C6H10Cu4I4N8S2 (P-1): theory against experiment

Volume
- calculated, r2SCAN+rVV10: 14.35 Å³/atom
- experiment: 14.90 Å³/atom (100 K, diffraction)